Calculated properties

## half-Heusler TiPtGe (F-43m), (110) face, t_film = 8.4 Å
PET-OMAD-S (machine-learned potential) results
surface energy σ: 2.01 J m⁻²

## tetragonal ordered Sr0.5Ca1.5HgSn (P-4m2), Ca_Hg^×, 32-atom cell, μ_i = μ_i(pure element)
DFT-PBEsol results
remark: doubtful: it includes the strain energy of another functional's geometry
E_form: 0.72 eV

## iridium dioxide, (100)-oriented film, about 9 Å thick, with sulfur in place of the outermost oxygen
DFT-PBE results
mean nearest-neighbor separation: 2.014 Å
distance between the outermost atomic planes: 9.662 Å
minimum distance d_min from a substitution site to any atom in the rest of the slab: 2.177 Å

## InAs (Pa-3), (001) surface, 3.7 Å film
DFT-PBE results
CBM depth below vacuum: 3.59 eV
experimental value: InAs (phase not stated): electron affinity = 4.9 eV (vacuum-cleaved surface)

## trigonal CoNiAs2 (P-3m1), (11-20) face, t_film = 5.4 Å
DFT-PBE results
surface energy σ: 1.14 J m⁻²

## monoclinic ordered NiGe0.5Si0.5 (P2_1), (001) face, t_film = 9.2 Å
PET-OMat-S (machine-learned potential) results
surface energy σ: 0.73 J m⁻²

## orthorhombic SnGe4Si (Imm2)
PET-OMat-S (machine-learned potential) results
lowest zone-centre optic mode frequency (negative when imaginary): 60.55 cm⁻¹

## thortveitite-type In2Ge2O7 (C2/m)
DFT-PBEsol results
calculated E_g: 1.56 eV
experimental value: band gap = 4.43 eV

## alpha-cristobalite GeO2 (P41212), (100) surface, 7.4 Å film
DFT-PBEsol results
E_vac − E_VBM: 7.54 eV

## trigonal GaAlNP (P3m1), V_N^× (next to 1 Al and 3 Ga), 36-atom cell, μ_i = μ_i(pure element)
DFT (LDA) results
remark: doubtful: it includes the strain energy of another functional's geometry
E_form: 3.59 eV

## monoclinic zinc metasilicate (C2/m), (100) face, t_film = 11.8 Å
MACE-MPA-0 (machine-learned potential) results
surface energy σ: 1.46 J m⁻²

## GeSi3 (R3m), (11-20) surface, 7.8 Å film, hydrogen-capped
DFT-PBEsol results
CBM depth below vacuum: 3.55 eV

## rhombohedral ordered Cd0.5Zn0.5Te (R3m)
DFT-HSE06 results
calculated E_g: 1.89 eV

## trigonal InAl2P3 (P3m1), P_i^×, supercell of 24 atoms
RPBE results
remark: doubtful: the moment doesn't fit the electron count, so bands are partly filled on this k-mesh
net μ_spin per cell: 0.780 μ_B
maximum spin magnetic moment on a single atom: 0.325 μ_B

## SnSSe (P-3m1), sheet, 2 layers
HSE06@PBE results
remark: doubtful
E_vac − E_VBM: 6.82 eV

## monoclinic PdNiSi2 (P2_1/m), (010) face, t_film = 5.1 Å
DFT-PBE results
calculated E_g: 0.00 eV

## trigonal ordered PtSe1.25Te0.75 (P3m1)
DFT-r2SCAN results
electronic DOS in a window of about ±0.4 eV centered on the Fermi energy: 0.285 states/eV per atom

## tetragonal Co3Cu3Cd2N2 (P-4m2)
revPBE results
electronic DOS in a window of about ±0.4 eV centered on the Fermi energy: 0.599 states/eV per atom
spin polarisation near the Fermi level: -46.05 %
maximum spin magnetic moment on a single atom: 1.008 μ_B

## rhombohedral La2SbBi (R-3m)
PET-OMat-S (machine-learned potential) results
mean atomic volume: 36.0 Å³/atom

## eta2-AlCu (C2/m)
DFT-r2SCAN results
remark: doubtful: it includes the strain energy of another functional's geometry
formation energy from the elements: -0.24 eV per atom
experimental value: formation enthalpy = -39.9 kJ/mol (η2)

## trigonal Si3H (P-3m1)
WC results
remark: doubtful: the k-points may have missed a band edge, or a crossing of bands
electron effective mass: 0.32 m₀

## trigonal Si2CGe (P3m1), (11-20) face, t_film = 6.9 Å
DFT (LDA) results
remark: doubtful: the gap is so narrow that the bands may be crossed or inverted
calculated E_g^dir: 0.119 eV

## PtSn4 (Ccce), (001) surface, 6.4 Å film
DFT-r2SCAN results
electronic DOS in a window of about ±0.2 eV centered on the Fermi energy: 0.465 states/eV per atom

## CsCl-type CsH (Pm-3m), (110) surface, 16.3 Å film
DFT-r2SCAN results
E_vac − E_VBM: 3.00 eV

## orthorhombic scandium monosulphide (Immm)
PET-OMat-S (machine-learned potential) results
mean atomic volume: 17.8 Å³/atom
experimental value: ScS (Fm-3m): volume = 17.23 Å³/atom (diffraction)

## NbWTe4 (P-6m2), Bi substituting for Te (next to 3 Nb), 1 in 16
DFT-PBE results
electronic DOS in a window of about ±0.4 eV centered on the Fermi energy: 0.460 states/eV per atom

## tetragonal SnCuO2 (P4mm)
PBE+D3(BJ) results
mean atomic volume: 15.3 Å³/atom

## orthorhombic PtNiSi2 (Pmn2_1), (100) face, t_film = 3.5 Å
DFT-PBE results
electronic DOS in a window of about ±0.2 eV centered on the Fermi energy: 0.630 states/eV per atom

## rhombohedral TiCrC2 (R-3m), (11-20) face, t_film = 5.9 Å
RPBE results
remark: doubtful: it includes the strain energy of another functional's geometry
surface energy σ: 2.58 J m⁻²

## B1 lead(II) selenide, Bi_Se, 1 out of 16
DFT-PBE results
substitution energy E_sub: 2.07 eV

## orthorhombic silicon(IV) selenide (Ibam), Se_Si^×, Si-rich limit, 36-atom supercell
PET-MAD-S 1.6+D3(BJ) (machine-learned potential) results
E_form: 3.73 eV

## chalcopyrite magnesium silicon nitride, (110) face, t_film = 14.7 Å
DFT-PBE results
CBM depth below vacuum: 2.55 eV